Computed values

Formula & Symmetry & Functional & Computed min. direct gap [eV] & experiment \\
\hline
orthorhombic SnGeSeTe & #31 & rev-vdW-DF2 & 0.483 & - \\
α-PbO2-type germanium dioxide & #60 & HSEsol & 3.718 & GeO2 (rutile, P42/mnm): band gap = 4.68 eV (10 K, optical absorption) \\